Simulation summary

Compound, Symmetry, Case, Method, Remark, net spin moment [Bohr magnetons per atom], measured
VTeSe, P2/m, -, DFT (r2SCAN), -, 0.40, -
orthorhombic FeGaInMn, Pmmm, -3% biaxial (010) strain at constant perpendicular cell length, optB88-vdW, -, 1.12, -
orthorhombic Fe3Ni2Pt, Cmmm, -, DFT (r2SCAN), -, 1.76, -
tetragonal Br5ClK2Ru, I4mm, -, DFT-PBEsol, -, 0.22, -
tetragonal Ag7Co, I4/mmm, -, optB86b-vdW, not the ground state, 0.21, -
ScIr2Pb, Fm-3m, -, r2SCAN+rVV10, -, 0.26, -
Cu2MnZrTe4, Fmm2, -, WC, -, 0.00, -
tetragonal Au2CuTi, P4/mmm, -, mBEEF, -, 0.22, -
tetragonal Co3Cu, P4/mmm, -, DFT (LDA), -, 1.15, -
Ge2NiF6, P-3, -, HSEsol, -, 0.22, -
tetragonal B3CFe8, P422, -, DFT-PBEsol, -, 1.11, -
Mn2CoSn, F-43m, -, MS-PBEl, "doubtful: the run may have ended in a false, metastable or unconverged electronic or spin state", 2.20, "saturation moment per atom 0.745 μB (polycrystal, 5 K, SQUID)"
tetragonal Al3Ir2Mn, P4/mmm, -, AM05, -, 0.26, -
Cr8NiPd, Cmmm, -, DFT (LDA), -, 0.00, -
tetragonal Fe2PdPt, P4/mmm, (001)-plane biaxial strain: +0.8%, DFT (LDA), -, 1.56, -
tetragonal BFeY, P4/nmm, -, hybrid DFT (HSE06), doubtful: the cell isn't fully relaxed, 0.75, -
tetragonal GdIrSi3, I4mm, -, optB86b-vdW+U, -, 1.41, -
trigonal C3CrSiTa, P3m1, -, HISS, -, 0.50, -
cubic Ba2ErO6P, Fm-3m, -, PBEsol+SOC, -, 0.29, -
cubic IrMgMnZr, F-43m, -, DFT (r2SCAN), -, 1.00, -
tetragonal Cr2La2O3S2, I4/mmm, -, r2SCAN+rVV10, not the ground state, 0.89, -
orthorhombic AlF5Mn, Immm, (100)-plane biaxial strain: +2.4%, r2SCAN+rVV10, -, 0.71, -
monoclinic CuGe3NiO8, Cm, -2.25% biaxial (100) strain at constant perpendicular cell length, BEEF-vdW, -, 0.15, -
CuSiSO2, Pmc21, -, rVV10, -, 0.08, -
Ca3Fe2PbO9, P-3m1, on the lattice of Ba3Fe2PbO9, DFT (r2SCAN), -, 0.53, -
Mn3SnGe2, P6/mmm, -, PBEsol+SOC, -, 0.98, -
tetragonal GaNiPt2, P4/mmm, sheared by +4.5% between the [001] and [100] axes, HSE12s, "doubtful: the cells may be in different spin or electronic states, so their differences needn't come from the stated change", 0.42, -
Cr2Se3, R-3c, -, r2SCAN+rVV10, -, 1.20, -
rhombohedral F6SrV, R-3m, (11-20)-plane biaxial strain: +1%, revTPSS, -, 0.12, -
orthorhombic Mn2Si2Y, Fmmm, -, DFT (r2SCAN), -, 0.89, -
rhombohedral Ni2O6PbSn, R3, -, DFT (r2SCAN), -, 0.40, -
tetragonal Ru2TaV, P4/mmm, at the lattice parameters of ZrVRu2, DFT-PBEsol, -, 0.35, -